First-principles data

When ordered Ti₀.₅Zr₀.₅O₂ in R3̄m (at 20 GPa) is calculated with PBEsol, the electron band mass is 1.27 m_0.
When anatase TiO₂ (at 4.5 GPa) is calculated with PBE, the cell volume per atom is 11.4 Å^3/atom. When TiO2 (I41/amd) at ambient pressure is measured, the volume is 11.17 Å³/atom (diffraction).
When Sr2TiSnO6 in I4/m is calculated with LDA, the cell volume per atom is 12.2 Å^3/atom.
We ran Stillinger-Weber (force field) on 4H-ZnS in P6₃mc (biaxially strained by -1.5% in the (0001) plane) (remark: without LO-TO splitting) and found that its highest phonon wavenumber at q = 0 (without LO–TO splitting) is 481 cm⁻¹. Experimentally, unstrained ZnS (F-43m) has a highest zone-centre phonon of 277 cm⁻¹ (Raman scattering at room temperature).
We ran LDA on Zr₃Y in Pm3̄m (remark: doubtful) and found that its electronic DOS g(E_F) is 1.730 states/eV per atom.
We ran HSE06@PBE on a sheet of ordered W₀.₅Mo₀.₅Se₂ (in-plane strain: +2.4%, biaxial) (remark: doubtful: the step to a band edge, which was taken from another method's bands, may not hold here) and found that its VBM depth below vacuum is 5.44 eV.
We ran PBEsol on Cs3Bi2Br9 in P-3m1 (+1.5% uniaxial strain along [1-100]) and found that its ε_∞ (isotropic average) is 4.164 and its mean long-wavelength refractive index is 2.041.
When Ge₄Si₅C₃ in P3m1 (at 4 GPa) is calculated with PBE+D3(BJ) (remark: doubtful), the D(E) averaged from about 0.4 eV below to about 0.4 eV above E_F is 0.159 states/eV per atom.
When RuNbN₂ in P6̄ (at 3 GPa) is calculated with PBEsol, the cell length a is 5.097 angstrom, the lattice parameter c is 5.694 angstrom, the calculated density is 8.633 g/cm³, the average nearest-neighbor distance ⟨d_NN⟩ is 2.007 angstrom, the min. Nb–1NN distance is 2.122 angstrom and the maximum distance from Nb to its first-shell neighbors is 2.148 angstrom.
We ran RPBE on PtCu2Al in Cmmm and found that its D(E) averaged from about 0.2 eV below to about 0.2 eV above E_F is 0.381 states/eV per atom and its average electron speed at the Fermi level is 6.529 10⁵ m/s.
When AlNaTe₂ in I4/mcm (+1.5% [100] uniaxial strain) is calculated with SCAN (remark: doubtful), the hole effective mass m_h* harmonically averaged over directions is 0.524 m_0.
We ran optB86b-vdW on GeInSb₃S₇ in P3m1 and found that its electron band mass is 0.24 m_0.
When B₅NP₄ in Cm (-3% uniaxial deformation along [010], cell otherwise fixed) is calculated with PBEsol, the electron band mass is 0.39 m_0.
We ran PBE on TiSe2O6 in P21/c (+1.5% biaxial strain in the (100) plane) and found that its cell volume per atom is 15.5 Å^3/atom. In experiments on unstrained TiSe2O6 (P21/c), the volume is 13.75 Å³/atom (diffraction).
When AlBAs₂ in Pmm2 is calculated with rev-vdW-DF2, the hole effective mass m_h* harmonically averaged over directions is 0.464 m_0.
We ran SevenNet-0 (machine-learned potential) on AlScO₃ in R3c and found that its cell volume per atom is 10.1 Å^3/atom. In experiments on AlScO3 (Pnma), the volume is 9.30 Å³/atom (293 K, diffraction).
We ran PET-OMat-S (machine-learned potential) on AlMg in R3̄m (+0.5% [11̄00] uniaxial strain) and found that its strain energy E_s is 0.102 meV/atom and its applied uniaxial stress (σ > 0 for tension) is 0.358 GPa.
We ran PBEsol on a sheet of HfTaSe2Te2 (on the lattice of HfVSe2Te2) and found that its D(E) averaged from about 0.2 eV below to about 0.2 eV above E_F is 0.463 states/eV per atom.
When ordered In₀.₂₅Ga₀.₇₅P₀.₅As₀.₅ in Amm2 is calculated with LDA, the hole effective mass m_h* harmonically averaged over directions is 0.120 m_0.
We ran PBEsol on VTa₃S₁₀ in Pm and found that its cell volume per atom is 26.4 Å^3/atom.
We ran PBEsol on MnLi₂F₆ in Cmmm and found that its calculated density is 3.115 g/cm³, its average nearest-neighbor distance ⟨d_NN⟩ is 1.808 angstrom, its cell length a is 6.241 angstrom, its lattice parameter b is 6.877 angstrom and its lattice parameter c is 9.083 angstrom.
We ran PBE on ordered Hf₀.₅Zr₀.₅Mn₂ in P6₃mc (nonmagnetic calculation) and found that its cell volume per atom is 14.0 Å^3/atom.
When a sheet of HfS2 (+3% biaxial strain in its plane) is calculated with PBEsol, the strain energy E_s is 20.14 meV/atom and the mean in-plane 2D stress (positive = tensile) is 2.710 N/m.
When ordered Sc₀.₅Ga₀.₅N in P3m1 (applied [112̄0]–[0001] shear of +5.4%) is calculated with r2SCAN, the theoretical energy band gap is 2.68 eV.
When YLaSiGeO7 in P1 (+1.2% biaxial strain in the (010) plane) is calculated with HSE06, the theoretical energy band gap is 6.12 eV.
When VMoB4 in Pmmm is calculated with MACE-MPA-0 (machine-learned potential), the formation energy per atom is -0.52 eV/atom.
We ran HSE06@PBE on ordered AlSe₀.₅S₀.₅ in P6̄m2 (+2.25% (0001) biaxial strain, out-of-plane dimension fixed) and found that its theoretical energy band gap is 1.93 eV.
When HfAl₂SrO₆ in R32 (at 8 GPa) is calculated with LDA, the theoretical energy band gap is 3.87 eV.
We ran PBE on Pb₆SeTe₅ in C2/m (biaxially strained by +2.4% in the (100) plane) and found that its cell length a is 23.44 angstrom, its lattice parameter b is 4.702 angstrom, its lattice parameter c is 8.161 angstrom, its calculated density is 7.713 g/cm³, its average nearest-neighbor distance ⟨d_NN⟩ is 3.235 angstrom and its min. Te–1NN distance is 3.270 angstrom.
When epsilon-FeSi in P213 (-4.5% uniaxial strain along [111]) is calculated with r2SCAN, the lowest ω_opt(Γ) (< 0 if imaginary) is 234.1 cm⁻¹.
We ran PBEsol on pyrochlore Cd₂Sb₂O₇ and found that its formation energy per atom is -1.44 eV/atom.
When Cs₆OBr₄ in R3̄c (biaxially strained by -2.25% in the (101̄0) plane) is calculated with SCAN, the cell volume per atom is 41.9 Å^3/atom.